Calculated properties

| Crystal | Space group | Case | Theory | Remark | Result | measured |
|---|---|---|---|---|---|---|
| Al2CuIr | P4/mmm | 8 GPa | PBEsol | - | mean atomic volume 12.6 Å^3/atom | - |
| Co6MgGe6 | P6/mmm | (0001)-plane biaxial strain: +3% | r2SCAN | - | mean atomic volume 13.4 Å^3/atom | unstrained Co6MgGe6 (P6/mmm): volume 13.27 Å³/atom (diffraction) |
| Ba2FeVO6 | Pmm2 | - | r2SCAN | - | D(E) averaged from about 0.2 eV below to about 0.2 eV above EF 0.178 states/eV per atom; spin polarisation near the Fermi level -25.68 %; highest spin magnetic moment among all atomic sites 3.580 μB | - |
| Co4GaGe3 | Pmc21 | at 6 GPa | MS2 | - | D(E) averaged from about 0.4 eV below to about 0.4 eV above EF 0.673 states/eV per atom | - |
| monoclinic aluminum orthoniobate | - | uniaxial strain ∥ [100]: +1.2% | MACE-MPA-0 (machine-learned potential) | - | mean atomic volume 12.4 Å^3/atom | - |
| ordered Cd0.5Zn2.5Sb2 | P-42m | - | LDA | doubtful: it includes the strain energy of another functional's geometry | E_f 0.20 eV/atom | - |
| CoMn | P4/mmm | - | PBE | doubtful: it includes the strain energy of another functional's geometry | E_f 0.02 eV/atom | - |
| ordered Hf0.25Zr0.75O2 | P-4m2 | - | PBEsol | - | mean atomic volume 11.0 Å^3/atom | - |
| GaMgTe2I | P2/m | - | PET-OMAD-S (machine-learned potential) | - | mean atomic volume 30.7 Å^3/atom | - |
| ZrPdS4 | P2/m | - | B3LYP | - | calculated VBM–CBM gap 1.10 eV | - |
| ZrGe3Si2N8 | Pm | - | PBE | - | effective mass of electrons 0.35 mₑ | - |
| AlGaSc2O6 | Cm | uniaxial strain ∥ [010]: -3% | r2SCAN | - | unit cell dimension a 11.88 Å; length of lattice vector b 2.964 Å; c-axis length 6.389 Å; mass per unit volume 4.357 g/cm3; average distance from each atom to its closest neighbor 1.909 Å; smallest first-neighbour distance of scandium 1.958 Å | - |
| AlMoN2 | P63/mmc | - | PBEsol | doubtful: it includes the strain energy of another functional's geometry | E_f -0.63 eV/atom | - |
| Ni3Sb | P63/mmc | +1.5% (0001) biaxial strain, out-of-plane dimension fixed | PBEsol | without LO-TO splitting | highest phonon wavenumber at q = 0 (without LO–TO splitting) 254 cm-1 | - |
| AlInB2Sb4 | Cm | -3% (001) biaxial strain, out-of-plane dimension fixed | PBEsol | doubtful | strain energy per atom 23.41 meV per atom | - |
| GeV4O7 | P63 | - | PBE+U | - | highest spin magnetic moment among all atomic sites 2.480 μB | - |